Computed values

formula, symmetry, system, method, remark, highest phonon wavenumber at q = 0 (without LO–TO splitting) [cm⁻¹], experimental value
NbS2, P-3m1, biaxially strained by +3% in the (0001) plane, GFN1-xTB (tight binding), without LO-TO splitting, 332, "unstrained NbS2 (3-layer polytype, R3m): highest zone-centre phonon 450 cm⁻¹ (Raman spectroscopy)"
NbPO5, P4/nmm, -, GGA-PBE, without LO-TO splitting, 1126, -
HfZrSnGeO8, I-4, -, MACE-MPA-0 (machine-learned potential), without LO-TO splitting, 708, -
Pt3Sb2Se2, I213, -, MACE-MPA-0 (machine-learned potential), without LO-TO splitting, 210, -
ordered AlP0.5Sb0.5, R3m, at p = 4 GPa, r²SCAN, without LO-TO splitting, 447, -
RuPdPtNi, Pmmm, -, SevenNet-0 (machine-learned potential), without LO-TO splitting, 201, -
CsCl-type InRh, Pm-3m, -, r²SCAN, without LO-TO splitting, 176, -
ordered Sc0.25Ga0.25Al0.5N, Pm, -, PET-MAD-S 1.6 (machine-learned potential), without LO-TO splitting, 742, -
Ni4AuCuSn2, R-3m, -, PET-OMat-S (machine-learned potential), without LO-TO splitting, 210, -
hcp Ir, P63/mmc, -, TPSS, without LO-TO splitting, 201, -
wurtzite ZnS, P63mc, +2% biaxial strain in the (0001) plane, PET-MAD-S 1.6 (machine-learned potential), without LO-TO splitting, 330, unstrained ZnS (F-43m): highest zone-centre phonon 277 cm⁻¹ (Raman scattering at room temperature)
MgCdCl4, P2/m, -, PET-OMat-S+D3(BJ) (machine-learned potential), without LO-TO splitting, 300, -